r²SCAN gives Al$_{2}$InAgSc$_{4}$ (R$\bar{3}$m) a rigidity modulus of 34.4 GPa, a Young's modulus E of 90.4 GPa, a Poisson's ratio ν of 0.31, a D$_{calc}$ of 4.65 g/cm3, a hydrostatic bulk modulus of 81.1 GPa and a universal anisotropic index of 6.0.
r²SCAN predicts that Pt$_{3}$Rh (Pmmm) has a site-resolved magnetic moment (Rh) of 1.02 μB.
r2SCAN+rVV10 gives Sn$_{2}$Y$_{5}$Sb$_{2}$ (Cmce) a mean Y Bader volume of 18.0 Å^3, a mean Sn Bader volume of 38.3 Å^3 and a mean Sb Bader volume of 43.5 Å^3.
r2SCAN+rVV10 predicts that SnPaRbS$_{4}$ (Imma) has an electron effective mass along the a axis of 2.5 mₑ, an electron effective mass along b of 6.0 mₑ and a c-axis electron effective mass of 14 mₑ.
r²SCAN predicts that Al$_{2}$Ni$_{3}$Ba (P6/mmm) has an electronic DOS at the Fermi energy of 0.37 per eV per atom.
r2SCAN+rVV10 gives C$_{22}$H$_{32}$MnN$_{12}$O$_{10}$ (P$\bar{1}$) a number of 3d electrons per manganese atom in filled states of 5.2, a normalized first moment of the occupied Mn 3d projected density of states about the VBM of -1.47 eV, a number of 2p electrons per carbon atom in filled states of 2.5, a normalized first moment of the occupied C 2p projected density of states about the VBM of -6.63 eV, a number of 2p electrons per oxygen atom in filled states of 4.9 and a normalized first moment of the occupied O 2p projected density of states about the VBM of -5.40 eV.
r2SCAN+rVV10 predicts that Bi$_{2}$CdSr (I4/mmm) has a CIE L* of 73, an a* value of 0.00, a b* of -11 and a colour coordinate C* (CIELAB) of 11.
r2SCAN+rVV10 predicts that C8H10ClN3O (P-1) has a number of 2p electrons per nitrogen atom in filled states of 3.4, a normalized first moment of the occupied N 2p projected density of states about the VBM of -5.35 eV, a number of 3p electrons per chlorine atom in filled states of 5.7 and a normalized first moment of the occupied Cl 3p projected density of states about the VBM of -0.76 eV.
r²SCAN predicts that Ga$_{3}$Ca$_{7}$N$_{2}$ (Cmmm) has a mean Ca Bader volume of 15.2 Å^3, a mean Ga Bader volume of 43.4 Å^3 and a mean N Bader volume of 20.0 Å^3.
r²SCAN gives Sn$_{2}$Mg$_{5}$ (Ibam) a CIE L* of 87, an a* value of -1, a b* of -1 and a colour coordinate C* (CIELAB) of 1.
r2SCAN shifted to the HSE06 gap gives orthorhombic ScGdO$_{3}$ a refractive index n$_{a}$ at 589 nm of 2.06, a refractive index n$_{b}$ at 589 nm of 2.02 and a real part of the refractive index for E ∥ c at 589 nm of 2.07. As measured, ScGdO3 (Pnma) has a refractive index of 2.17 (film, ellipsometry at 400 nm).
r2SCAN+rVV10 predicts that BiPt$_{2}$Sr$_{2}$ (C2/c) has an ω$_{p}$ of 2.55 eV, a square root of the mean-square Fermi velocity of 3.62 ×10⁵ m/s, a product of resistivity and mean free path of 29.2 ×10⁻¹⁶ Ω m², a lowest plasma frequency ω$_{p}$ of 2.04 eV, a Drude plasma energy (maximum over directions) of 3.32 eV and a ρ$_{0λ}$ along the best axis of 19.0 ×10⁻¹⁶ Ω m².
r²SCAN gives Sr2Rh4AgSb3 (P-4m2) an elastic constant C$_{11}$ of 134 GPa, an elastic constant C$_{12}$ of 71.0 GPa, an elastic constant C$_{13}$ of 102 GPa, an elastic constant C$_{33}$ of 141 GPa, an elastic constant C$_{44}$ of 38.2 GPa and an elastic constant C$_{66}$ of 24.6 GPa.
r2SCAN+rVV10 shifted to the HSE06 gap gives UKCs$_{2}$S$_{4}$ (P2/m) a static index of refraction (electronic only) of 2.11, an electronic contribution to the dielectric constant of 4.47, a refractive index at 589 nm of 2.25, a Δn(λ → ∞) of 0.211, a birefringence at 589 nm of 0.282 and a photon energy at which the direct absorption coefficient reaches 1 μm⁻¹ of 2.59 eV.
r2SCAN+rVV10 predicts that CrSc$_{2}$Cs$_{3}$Te$_{6}$ (C2/m) has a formation energy per atom of -1.2 eV/atom.
r²SCAN gives Mn$_{2}$P (P4/nmm) a mean atomic volume of 13 Å3/atom. As measured, Mn2P (P-62m) has a volume of 12.26 Å³/atom (diffraction).